compound, space group, system, theory, remark, result, experimental value
cubic potassium hexabromoplatinate(IV), -, "(111) surface plane, thickness t = 6.1 Å", r2SCAN, -, ionization energy 6.57 eV, -
Ga₂NP, #12, -, MS2, -, electronic DOS in a window of about ±0.4 eV centered on the Fermi energy 0.054 states/eV per atom, -
AuCuIn8, C222, "(010) surface, 6.0 Å film", LDA, doubtful, electronic DOS in a window of about ±0.2 eV centered on the Fermi energy 0.442 states/eV per atom, -
AsS₂Sb₂, #12, -, r2SCAN, -, unit-cell edge length a 11.09 Å; b-axis length 3.956 Å; cell parameter along the c axis 12.78 Å, -
TiTaNbC3, P3m1, "V substituting for Ta, 1 in 4", PBEsol, doubtful: it includes the strain energy of another functional's geometry, ΔE_sub 0.68 eV, -
N₆Ti₅Zr, #164, -, PBEsol, -, electronic DOS in a window of about ±0.4 eV centered on the Fermi energy 0.399 states/eV per atom, -
GeO₄Sn, #18, "(010) surface plane, thickness t = 5.1 Å", PBE, -, EA 6.55 eV, -
In2CTe, R3m, "(11-20) surface, 5.9 Å film", PBEsol, -, γ_surf 0.65 J/m², -
AsB₈P₃Sb₄, #119, -, PBEsol, -, electron band mass 0.31 mₑ, -
Se (selenium), #152, "neutral vacancy, 27-site supercell", HSE06, -, calculated widest band gap in the vicinity of the Fermi level 0.562 eV; calculated E_gap (HOMO-LUMO) 0.000 eV; total spin moment per cell 0.000 μ_B; maximum atom-resolved spin moment 0.000 μ_B, "undoped Se (hexagonal selenium, P3121): band gap = 1.8 eV (quoted experimental value)"
O₉Pb₃Ti₂Zr, #6, "neutral Pb-site vacancy (8-fold site), 30-site supercell", PBE0, doubtful, calculated widest band gap in the vicinity of the Fermi level 2.629 eV, -
MoN₂W, #25, -, vdW-DF-cx, -, electronic DOS in a window of about ±0.4 eV centered on the Fermi energy 0.533 states/eV per atom, -